Task: estimate the r²SCAN result for LaCuO2 in P6_3/mmc, No. 194.
Answer: calculated direct band gap 2.798 eV

Task: estimate the GGA-PBEsol result for ordered Mg0.5Zn0.5Pt in P4/mmm, No. 123.
Answer: intrinsic resistivity at 300 K 3.9 micro-ohm cm

As measured, CsCdCl3 (6-layer polytype, P63/mmc) has a formation enthalpy of -873 kJ/mol (powder, 298.1 K, solution calorimetry).
Task: estimate the HSE result for CsCdCl3 in P6_3/mmc, No. 194 (remark: doubtful: it includes the strain energy of another functional's geometry).
Answer: E_f -1.64 eV atom⁻¹

Q: What does GGA-PBEsol give for BaRuNiAs2 in I-4m2?
A: The calculated bandgap energy is 0.00 eV.

Task: estimate the EAM (force field) result for Zr2TiPt in P4/mmm, No. 123 (remark: without LO-TO splitting).
Answer: highest optical phonon frequency at Γ 217 cm^-1

Q: What does MACE-MPA-0 (machine-learned potential) give for LaYGaAl in Amm2, No. 38?
A: The Hill shear modulus is 23.13 GPa, the Young's modulus E in the Hill approximation is 58.57 GPa, the Voigt-Reuss-Hill Poisson ratio ν_VRH is 0.266, the polycrystalline longitudinal sound velocity is 3.801 km/s, the transverse elastic wave velocity in the polycrystal is 2.146 km/s and the Debye temperature from elastic constants is 237.4 K.

Q: What does r²SCAN give for WVSiGe3 in Cm?
A: The average of the 10 shortest interatomic distances from the V site is 2.644 Å.

Task: estimate the GGA-PBEsol result for Ge3C in R3m, No. 160.
Answer: lowest Γ-point phonon frequency excluding acoustic modes (imaginary reported as negative) 77.83 cm^-1

Task: estimate the r²SCAN result for CaB2SiO6 in R-3, No. 148 (remark: doubtful).
Answer: hole effective mass mh* harmonically averaged over directions 2.694 m₀

Q: What does r²SCAN give for Pb2Fe2OS2F2 in I4/mmm, No. 139?
A: The magnetic moment per atom is 0.89 Bohr magnetons per atom.

Q: What does HSE give for Au3SbSe4 in I-42m?
A: The E_f is 0.01 eV atom⁻¹.

When HfN (Fm-3m) is measured, the plasma energy is 8.01 eV (film, 295 K, Drude-Lorentz fit to published optical spectra) and the plasma energy is 7.3 eV (film, 295 K, Drude-Lorentz fit to published optical spectra).
Q: What does MS-PBEl give for rock-salt HfN in Fm-3m (+2% biaxial strain in the (111) plane)?
A: The electronic DOS in a window of about ±0.2 eV centered on the Fermi energy is 0.295 states/eV per atom, the average Fermi velocity is 10.94 10⁵ m/s, the unscreened plasma energy averaged over polarisation directions is 9.094 eV, the Drude plasma frequency for light polarized in the basal plane is 9.100 eV, the free-carrier plasma energy in the c direction is 9.082 eV and the orientationally averaged ρλ figure of merit is 6.885 10⁻¹⁶ Ω m².

Q: What does HSE12 give for CaH2 in Fm-3m, No. 225?
A: The calculated direct band gap is 4.581 eV.

Q: What does r²SCAN give for V3Pb in Cmcm (on the lattice of Ti3Pb)?
A: The electronic DOS in a window of about ±0.2 eV centered on the Fermi energy is 1.092 states/eV per atom.

Q: What does HSE give for CaAgSi3 in I4mm, No. 107 (remark: doubtful: it includes the strain energy of another functional's geometry)?
A: The E_f is -0.10 eV atom⁻¹.

Q: What does r²SCAN give for SnGe2Si3N8 in R-3m, No. 166?
A: The volume is 9.6 A^3/atom.

Q: What does r²SCAN give for NiPt5Cu4Ga2 in C2/m (at 4 GPa)?
A: The lowest Γ-point phonon frequency excluding acoustic modes (imaginary reported as negative) is 35.08 cm^-1.

Q: What does rVV10 give for PbCdSSe in P63mc (at 1 GPa)?
A: The calculated bandgap energy is 0.92 eV.

Task: estimate the B3PW91 result for LaBrI2 in Cmcm, No. 63.
Answer: calculated direct band gap 3.828 eV

Q: What does r²SCAN give for pyrochlore Lu2Ti2O7 in Fd-3m (at 3 GPa)?
A: The lowest Γ-point phonon frequency excluding acoustic modes (imaginary reported as negative) is 20.05 cm^-1, the average ε∞ is 5.472, the orientationally averaged refractive index in the long-wavelength limit is 2.339 and the optical birefringence (extraordinary minus ordinary) is 0.000.

Task: estimate the LDA result for Cu2GaAlTe4 in I-4.
Answer: hole effective mass mh* harmonically averaged over directions 0.175 m₀

Task: estimate the SevenNet-0 (machine-learned potential) result for Ti2Pt2Ni2InAl in P-4m2.
Answer: volume 15.0 A^3/atom

As measured, ScVO4 (I41/amd) at ambient pressure has an optical gap of 3.49 eV (77 K, lowest band of the luminescence excitation spectrum).
Task: estimate the HSE result for zircon-type ScVO4 in I4_1/amd, No. 141 (under an applied pressure of 4 GPa).
Answer: calculated bandgap energy 4.28 eV

Q: What does r2SCAN+rVV10 give for Ag2HfBr2Cl4 in C2/m, No. 12?
A: The volume is 26.4 A^3/atom.